Simulation summary

At the HSE06 level, GaScO3 in C2/c shows a volume per atom of 11.8 A^3/atom.
According to PBEsol, TlLu3C in Pm-3m has a volume per atom of 20.9 A^3/atom.
In experiments on WCaO4 (I41/a), the volume is 13.02 Å³/atom (298 K, diffraction). At the r2SCAN level, scheelite WCaO4 shows a volume per atom of 13.1 A^3/atom.
At the HSE06 level, BiSrPO6 in P312 shows a volume per atom of 13.3 A^3/atom.
According to r2SCAN, VPt2Al4 in R-3m (remark: not the ground state) has a volume per atom of 15.5 A^3/atom.
At the r²SCAN+SOC level, Ti2BAs in Cmcm shows a volume per atom of 14.3 A^3/atom.
In experiments on unstrained C10H8BrN3O2 (P21/m), the volume is 11.25 Å³/atom (295 K, diffraction). According to PET-OMAD-S+D3(BJ) (machine-learned potential), C10H8BrN3O2 in P21/m (biaxially strained by -2% in the (001) plane) has a volume per atom of 10.0 A^3/atom.
According to PBEsol, Ag3POSe3 in Cm has a volume per atom of 22.0 A^3/atom.
In experiments on GeSe (Pnma), the volume is 22.57 Å³/atom (diffraction). According to rSCAN, GeSe in Pm-3m has a volume per atom of 20.7 A^3/atom.
At the r2SCAN level, In3AuPt2Gd3 in P-62m shows a volume per atom of 22.4 A^3/atom.
According to PET-MAD-S 1.6 (machine-learned potential), ZnHg3S2Se2 in P3m1 (-0.5% strain applied along the [1-100] axis) has a volume per atom of 26.1 A^3/atom.
At the PBEsol level, Pt2NbLi in P4/mmm shows a volume per atom of 14.2 A^3/atom.